Task: estimate the PET-OMAD-S (machine-learned potential) result for CuRhTiW (space group No. 99) (remark: doubtful: the cell is unstable against strain in DFT).
Answer: elastic constant C11 234.7 GPa, elastic constant C12 235.4 GPa, elastic constant C13 160.7 GPa, elastic constant C33 309.6 GPa and elastic constant C44 113.2 GPa

Q: What does GGA-PBEsol give for B2 MgTl (space group No. 221)?
A: The elastic constant C44 is 9.51 GPa, the VRH Poisson's ratio is 0.428, the v_L (polycrystal) is 2.431 km/s, the S-wave velocity of the polycrystalline material is 0.862 km/s and the elastic Debye temperature θ_D is 101.5 K.

Q: What does r²SCAN give for NbSiC2 (space group R3m)?
A: The unit-cell edge length a is 3.202 Å, the unit-cell parameter c is 16.63 Å, the calculated density is 4.893 g/cm3 and the average nearest-neighbor distance is 1.960 Å.

Q: What does HSE06 give for C2SiTi (space group No. 115) (under biaxial strain of -3% in the (110) plane) (remark: doubtful: the step to a band edge, which was taken from another method's bands, may not hold here)?
A: The theoretical electronic band gap is 0.90 eV.

Task: estimate the GGA-PBE result for In2S3 (space group Cc).
Answer: theoretical smallest valence-to-conduction band gap at the same k-point 1.604 eV
As measured, In2S3 (β, I41/amd) has a smallest direct gap of 2.0 eV (300 K, optical).

Task: estimate the PBEsol on HSE06 bands + SOC result for AlN2Sc (space group No. 115) (under biaxial strain of -0.8% in the (001) plane) (remark: doubtful).
Answer: electron mobility averaged over all directions at room temperature 265.8 cm²/(V s), average electron mobility in the strained plane at room temperature 284.4 cm²/(V s), electron mobility μ_e normal to the strain plane at room temperature 228.7 cm²/(V s), hole mobility μ_h at room temperature (averaged over directions) 55.14 cm²/(V s), in-plane averaged hole mobility μ_h (strained plane, T = 300 K) 31.80 cm²/(V s) and out-of-plane hole mobility at room temperature (normal to the strain plane) 101.8 cm²/(V s)

Q: What does PET-OMat-S (machine-learned potential) give for GaBAs2 (space group R3m) (+2.4% biaxial strain in the (0001) plane, other dimensions held)?
A: The strain energy is 12.00 meV/atom and the average in-plane normal stress (+ tensile, − compressive) is 4.059 GPa.

Task: estimate the GGA-PBEsol result for B2 ClRb.
Answer: bulk modulus K 20 GPa
Measurements on it find a bulk modulus of 19.9 GPa (extrapolated to zero pressure, where this structure is unstable, at 300 K, by x-ray diffraction under compression, on a polycrystal).

Q: What does LDA give for rocksalt CaS (space group No. 225) (under 3 GPa pressure)?
A: The electron effective mass m* is 0.35 mₑ.

Task: estimate the GGA-PBEsol result for zincblende HgSe (space group No. 216).
Answer: polycrystalline shear modulus in the Voigt-Reuss-Hill approximation 14.46 GPa, E_VRH 39.67 GPa, elastic constant C11 61.53 GPa, elastic constant C12 46.45 GPa, elastic constant C44 22.33 GPa and VRH Poisson's ratio 0.372
As measured, HgSe (F-43m) has a shear modulus of 14.8 GPa (isotropic average of measured elastic constants), a C11 of 61 GPa (300 K), a C12 of 46.4 GPa (ultrasonic), a C44 of 22.7 GPa (ultrasonic wave velocities) and a Poisson's ratio of 0.361 (isotropic average of measured elastic constants).

Task: estimate the PET-OMAD-S (machine-learned potential) result for MoN4Zr3 (space group No. 187).
Answer: polycrystalline shear modulus in the Voigt-Reuss-Hill approximation 124.9 GPa, E_VRH 322.2 GPa, elastic constant C11 426.6 GPa, elastic constant C12 164.9 GPa, elastic constant C13 174.6 GPa and elastic constant C33 412.0 GPa

Q: What does GGA-PBEsol give for TaNbC (space group P3m1)?
A: The elastic constant C13 is 138.9 GPa, the elastic constant C33 is 481.8 GPa, the elastic constant C44 is 103.7 GPa, the direction-averaged Drude plasma frequency is 3.000 eV, the bare in-plane plasma frequency ω_p,ab is 2.905 eV and the (ρλ)_avg over directions is 26.92 10⁻¹⁶ Ω m².